- ordered Si0.5Ge0.5 (P-6m2, no. 187), +1.5% equibiaxial strain in (10-10), other strain components zero: hybrid DFT (HSE06) (remark: without LO-TO splitting) highest optical phonon frequency at Γ 457 cm⁻¹; vs observed: Si0.5Ge0.5 (diamond-type random alloy, Fd-3m): highest zone-centre phonon = 490 cm⁻¹ (film, 300 K, Raman scattering)
- Fe9Pt (P-6m2, no. 187), at the lattice parameters of Ru9Pt: WC net magnetic moment μ 2.45 μ_B/atom
- sulfuric anhydride (P-421c, no. 114), at 2 GPa: r²SCAN+D3(BJ) calculated band gap 6.28 eV
- Mg2NbN3 (Cmce): hybrid DFT (HSE06) calculated band gap 2.44 eV
- M'-type lutetium orthotantalate: DFT (r2SCAN) minimum first-shell coordination distance d_min of Lu 2.246 Å, longest Lu–X distance (X = first-shell neighbor) 2.529 Å
- MgScNO (Pbcm, no. 57), at 1.5 GPa: hybrid DFT (HSE06) calculated band gap 2.72 eV
- ordered In0.75Ga0.25P0.25As0.75 (Cm, no. 8), -1% isotropic strain within the (001) plane: GW (G0W0 from r²SCAN) calculated minimum direct band gap 0.660 eV
- La2YMn4Sn4 (Immm, no. 71), at 2 GPa: hybrid DFT (HSE06) (remark: not the ground state) V/N 24.1 Å3/atom
- ZrMo2Mn (F-43m, no. 216): PET-OMat-S (machine-learned potential) longitudinal wave velocity of the polycrystalline aggregate 5.406 km s⁻¹, transverse sound velocity v_t of the polycrystalline aggregate 2.648 km s⁻¹, Debye temperature from elastic wave velocities 353.0 K
- U2Fe3Si (P63/mmc): hybrid DFT (HSE06) calculated band gap 0.00 eV
- ordered WSe1.25S0.75 (Cm, no. 8), -0.75% strain applied along the [010] axis: rev-vdW-DF2 calculated band gap 0.93 eV
- PdIn2 (Fm-3m, no. 225): hybrid DFT (HSE06) bulk modulus B_0 86 GPa
- V12Ga2SiGe (Fm-3): PET-OMat-S (machine-learned potential) V/N 13.5 Å3/atom
- VSb3S8 (R-3m, no. 166): r²SCAN+D3(BJ) formation energy per atom -0.50 eV atom⁻¹
- SrPdAgAsSb (P4/nmm, no. 129): DFT (r2SCAN) density of states within about 0.2 eV of the Fermi energy 0.413 states/eV per atom
- Sr2Ca3Ni2 (C2/m, no. 12): DFT-LDA density of states within about 0.2 eV of the Fermi energy 0.456 states/eV per atom